First-principles data

PBEsol predicts that ScAl2GaN4 in R-3m has an elastic constant C33 of 550.1 GPa, an elastic constant C44 of 146.9 GPa, a Poisson's ratio (Hill average) of 0.214, a longitudinal speed of sound in a polycrystal of 9.621 km/s, a transverse speed of sound in a polycrystal of 5.802 km/s and an elastic Debye temperature of 907.8 K.

PBEsol gives Sr5Pb3 in I4/mmm a highest zone-centre vibration of the computed cell of 163.3 cm⁻¹.

PBEsol gives 2H-LiNbS2 (-0.5% uniaxial strain along [0001]) a lattice constant a of 3.333 Å, a lattice constant c of 12.79 Å, a density of 4.427 g/cm³, a mean distance to the nearest neighbour of 2.489 Å, a shortest distance from Nb to its first shell of neighbours of 2.477 Å and a longest distance from Nb to its first shell of neighbours of 2.477 Å. Measurements on unstrained LiNbS2 (P63/mmc) find a = 3.331, c = 12.9 Å (diffraction).

PET-MAD-S 1.6 (machine-learned potential) predicts that cubic LaH2 (-1.5% biaxial strain in the (001) plane) has a volume of 15.0 Å³/atom. In experiments on unstrained LaH2 (Fm-3m), the volume is 15.09 Å³/atom (diffraction).

r²SCAN predicts that TaW2N3 in P-6m2 (remark: doubtful) has a resistivity from phonons at 300 K (in the basal plane) of 55.90 μΩ cm, a resistivity from phonons at 300 K (along c) of 80.73 μΩ cm, an electron-phonon coupling constant λ of 1.945 and an electrons' mean free path at 300 K of 1.596 nm.

LDA predicts that zinc-blende GaP in F-43m has a calculated band gap of 1.43 eV. Experimentally, it has a band gap of 2.24 eV (p-type).

PET-OMat-S (machine-learned potential) predicts that TaGa3 in I4/mmm has a shear modulus (Hill average) of 73.71 GPa, a Young's modulus (Hill average) of 186.1 GPa, an elastic constant C11 of 218.6 GPa, an elastic constant C12 of 121.0 GPa, an elastic constant C13 of 66.10 GPa and an elastic constant C33 of 233.0 GPa.

PBEsol gives AlBAs2 in P-4m2 (-1% biaxial strain in the (001) plane) a bulk modulus of 101 GPa.

r²SCAN gives hcp Hf (+2% biaxial strain in the (0001) plane) a volume of 23.0 Å³/atom. As measured, unstrained Hf (P63/mmc) has a volume of 22.35 Å³/atom (diffraction).

PBE gives zinc-blende ZnSe in F-43m (-1.5% biaxial strain in the (001) plane) an electron effective mass of 0.09 m_e. Experimentally, unstrained ZnSe (F-43m) has an electron mass of 0.16 m_e (298 K, density-of-states).

PBEsol gives LiAu2Al in Fm-3m (remark: without LO-TO splitting) a highest zone-center phonon of 381 cm-1.

PBEsol predicts that beta-cristobalite SiO2 in I-42d (remark: without LO-TO splitting) has a highest zone-center phonon of 1109 cm-1. Measurements on SiO2 (P42/mnm) find a highest zone-centre phonon of 966.2 cm⁻¹ (Raman).